DFT (r2SCAN) run on AgMgAlTe3 (Cm) finished: maximum phonon frequency at Γ (simulation cell) = 331.2 cm⁻¹, reciprocal of the direction-averaged inverse hole effective mass = 0.661 m0
DFT (PBEsol) run on W2CSi (Imm2) (remark: without LO-TO splitting) finished: highest-frequency Γ mode without LO–TO splitting = 520 cm⁻¹
hybrid DFT (HSE06) run on InGaAl2N3As (Pm) finished: ΔHf = -0.36 eV atom⁻¹
N12 run on hexagonal close-packed ruthenium, +3% strain along [0001], no Poisson relaxation (remark: doubtful) finished: E_strain = 22.24 meV per atom
hybrid DFT (HSE06) run on Pb2SnSTe2 (P3m1), -1.6% biaxial strain in the (0001) plane finished: calculated Eg (direct) = 0.720 eV, E_strain = 3.669 meV per atom, average in-plane normal stress (+ tensile, − compressive) = -1.136 GPa
DFT (r2SCAN) run on CaCdAl8O14 (C2) finished: εs = 8.9
hybrid DFT (HSE06) run on BaAu2SiSe2Te2 (C2) finished: ΔHf = -0.74 eV atom⁻¹
MACE-MPA-0 (machine-learned potential) run on Cs2Rb2OIBr (I4mm) finished: ΔHf = -1.51 eV atom⁻¹
r2SCANh run on ordered Ga0.6Al0.4As0.6P0.4 (Cm), shear strain of +0.75% between the [001] and [010] directions finished: calculated Eg (direct) = 2.285 eV
PET-OMat-S (machine-learned potential) run on ε-tantalum nitride (P-62m) finished: minimum optical phonon frequency ω_min at the Γ point (imaginary modes negative) = 153.8 cm⁻¹
vdW-DF3-opt1 run on L12 zirconium trialuminide, at 12 GPa (remark: without LO-TO splitting) finished: highest-frequency Γ mode without LO–TO splitting = 378 cm⁻¹
DFT (r2SCAN) run on NaRb2TlF6 (R-3), biaxially strained by -2.25% in the (0001) plane finished: unit-cell parameter a = 6.090 Å, cell length c = 15.54 Å, density = 5.115 g/cc, nearest-neighbor distance averaged over all atoms = 2.332 Å, distance from sodium to the closest atom in its first coordination shell = 2.212 Å, maximum first-shell Na–neighbour separation r_max = 2.212 Å
hybrid DFT (HSE06) run on D019 WCo3 (P63/mmc), -1% uniaxial strain along [0001] finished: magnetic moment per atom = 0.63 μB/atom
MACE-MPA-0 (machine-learned potential) run on Ag2AuTlTiTe4 (P-42m) finished: cell volume per atom = 34.9 A^3/atom
DFT (PBEsol) run on Lu3GeSe2 (Immm), constrained to the Sc3GeSe2 lattice finished: nearest-neighbor distance averaged over all atoms = 2.687 Å, average Lu-site bond length (6 nearest neighbors) = 2.710 Å
mBEEF run on ilmenite-type magnesium metagermanate, uniaxial strain ε = -2% along [0001] (remark: doubtful: the differences between the cells may be largely numerical noise or rounding) finished: cell volume per atom = 9.5 A^3/atom [observed: unstrained MgGeO3 (R-3): volume = 9.67 Å³/atom (diffraction)]
DFT (r2SCAN) run on LaPtSn (P-6m2), biaxially strained by -2.4% in the (11-20) plane finished: minimum optical phonon frequency ω_min at the Γ point (imaginary modes negative) = 81.44 cm⁻¹
DFT (PBEsol) run on TiCrC2 (R3m) finished: N(E) within ~0.2 eV of EF = 0.082 states/eV per atom, Voigt–Reuss–Hill shear modulus = 210.0 GPa, Young's modulus E in the Hill approximation = 513.4 GPa, elastic stiffness c11 = 547.0 GPa, elastic stiffness c12 = 167.2 GPa, elastic stiffness c13 = 174.9 GPa
DFT (PBEsol) run on ZrZnGa (F-43m) finished: ΔHf = -0.20 eV atom⁻¹
LAK run on NaMg3ZnPAs2 (Pmm2) (remark: doubtful) finished: reciprocal of the direction-averaged inverse hole effective mass = 0.419 m0
mBEEF run on PdNiAgSn (I-4m2) (remark: doubtful: it includes the strain energy of another functional's geometry) finished: ΔHf = -0.21 eV atom⁻¹
rigid-ion Morse (force field) run on LiNbO3-type zinc metatitanate (R3c), uniaxial strain ε = +0.8% along [1-100] finished: E_strain = 0.565 meV per atom, σ (uniaxial, tension positive) = 2.231 GPa
DFT (LDA) run on Al4Ga2SbAs5 (R3) finished: me* = 0.08 m0
r2SCAN+D3(BJ) run on Hf2SnS2Se4 (P3m1), -1% uniaxial strain along [11-20] finished: mean strain normal to the load axis = 0.209 %